MACE-MPA-0 (machine-learned potential) predicts that BaAs2Sb in C2/m has a formation energy of -0.58 eV per atom.

LC-ωPBE predicts that Y2ZrO5 in Cmc21 (on the lattice of Bi2ZrO5) has a calculated band gap of 9.99 eV.

vdW-DF3-opt1 predicts that LaCu2Au in P4/mmm has a volume of 19.6 Å³ per atom.

CAM-B3LYP gives ordered Mg0.5Zn0.5S in R3m, no. 160 (remark: doubtful: differences from other cells or methods may come from unequal k-meshes, smearings or other settings) a calculated band gap of 6.54 eV.

HSE gives AuNCO in R-3, no. 148 (pressure: 4 GPa) a calculated smallest direct gap of 2.893 eV.

r2SCAN+SOC predicts that Ag2HgGaF6 in C2/m, no. 12 has a volume of 13.5 Å³ per atom.

r2SCAN+SOC gives Ru4RhAl5 in P4/m, no. 83 a volume of 13.2 Å³ per atom.

r²SCAN gives MgCd3Se3S in R3m, no. 160 a static dielectric constant of 8.8.

HISS predicts that VTa in Cmmm, no. 65 (in the VMo lattice) has a calculated band gap of 0.00 eV.

r²SCAN predicts that Mn2CoIn in F-43m, no. 216 ((111)-plane biaxial strain: -1.5%) (remark: not the ground state) has a lowest optical phonon at the zone centre (negative if imaginary) of 141.8 cm⁻¹.

SOGGA gives MgGeZn3O5 in Imm2, no. 44 a formation energy of -1.47 eV per atom.

optPBE-vdW predicts that RuIrGeSi in Cmmm, no. 65 has a formation energy of -0.22 eV per atom.

GGA-PBEsol predicts that zircon-type LaVO4 (pressure: 3 GPa) has a volume of 14.6 Å³ per atom. In experiments on LaVO4 (P21/c) at ambient pressure, the volume is 13.90 Å³/atom (293 K, diffraction).

PET-OMAD-S (machine-learned potential) predicts that ScYN2 in Cmmm has a lowest optical phonon at the zone centre (negative if imaginary) of 73.32 cm⁻¹.

r²SCAN gives Hf2ZrVN4 in Pmm2 (on the lattice of Hf2ZrTaN4) an electron-phonon coupling constant λ of 0.849 and an electrons' mean free path at 300 K of 1.970 nm.

HSE12 predicts that AcSCl in F-43m, no. 216 (remark: without LO-TO splitting) has a highest zone-center phonon frequency of 222 cm⁻¹.

HSE06+D3 predicts that YPSe4 in P-1 (at 1 GPa) has a calculated smallest direct gap of 2.110 eV.

HSE gives ordered Ge0.5Si0.5O2 in P2221, no. 17 a calculated band gap of 6.56 eV.

r²SCAN predicts that MgWS4 in P2/c, no. 13 (remark: without LO-TO splitting) has a highest zone-center phonon frequency of 456 cm⁻¹.

HSE predicts that Si4Ge2SnC in Cm, no. 8 has a density of states within about 0.4 eV of the Fermi level of 0.108 states/eV per atom and an energy of mixing from Si2GeSn and Si2GeC in the Cm structure of 171.3 meV/atom.

PET-OMat-S+D3(BJ) (machine-learned potential) gives BiSbSTeSe in Cm, no. 8 (+2% (100) biaxial strain, out-of-plane dimension fixed) (remark: without LO-TO splitting) a highest zone-center phonon frequency of 223 cm⁻¹.

r²SCAN predicts that AlGa3P2Sb2 in C2, no. 5 (-3% (100) biaxial strain, out-of-plane dimension fixed) has a lowest optical phonon at the zone centre (negative if imaginary) of 71.64 cm⁻¹, a mean electronic relative permittivity of 10.94 and a long-wavelength refractive index (mean over directions) of 3.308.

HSE gives ZnTe in P3m1, no. 156 a calculated smallest direct gap of 2.246 eV. Measurements on ZnTe (sphalerite, F-43m) find a band gap of 2.25 eV (at Γ).

r²SCAN predicts that BaAgZnAs2 in I-4m2 (on the lattice of BaCuZnAs2) has a density of states within about 0.2 eV of the Fermi level of 0.375 states/eV per atom, a Drude plasma energy (mean over directions) of 3.832 eV, a Drude plasma energy (in the basal plane) of 3.789 eV, a Drude plasma energy (along c) of 3.916 eV, a resistivity times mean free path, ρλ (mean over directions) of 19.62 10⁻¹⁶ Ω m² and a resistivity times mean free path, ρλ (in the basal plane) of 19.46 10⁻¹⁶ Ω m².

r²SCAN predicts that Cs2TlVSe4 in I-42m, no. 121 (-2.25% uniaxial strain parallel to [110]) has a lowest optical phonon at the zone centre (negative if imaginary) of 30.50 cm⁻¹.

GGA-PBEsol gives Na2LiInBr2Cl4 in P1 (+1.6% uniaxial strain along [100]) an energy relative to the unstrained cell of 0.590 meV/atom and a uniaxial stress, positive in tension of 0.446 GPa.

PET-OMat-S+D3(BJ) (machine-learned potential) gives KSnSb in R3m, no. 160 a volume of 35.9 Å³ per atom. Experiment gives KSnSb (P63mc) a volume of 35.89 Å³/atom (diffraction).

GGA-PBEsol gives SnSiGe2 in Pmn21 a volume of 24.6 Å³ per atom.

r²SCAN gives ZrRhBi in F-43m, no. 216 ((001)-plane biaxial strain: -2%) a volume of 21.4 Å³ per atom.

r²SCAN gives Zr2ScFe3Pt6 in C2/m, no. 12 a density of 13.94 g/cm³, a mean distance to the nearest neighbour of 2.790 Å, a lattice constant a of 9.662 Å, a lattice constant b of 5.630 Å, a lattice constant c of 6.858 Å and a β of the conventional cell of 90.74 °.

vdW-DF-cx gives CsCl-type RuAl ((110)-plane biaxial strain: -0.5%) a volume of 13.3 Å³ per atom. As measured, unstrained RuAl (Pm-3m) has a volume of 13.39 Å³/atom (diffraction).

LAK predicts that BaAuInGe2 in I-4m2, no. 119 has a formation energy of -0.40 eV per atom.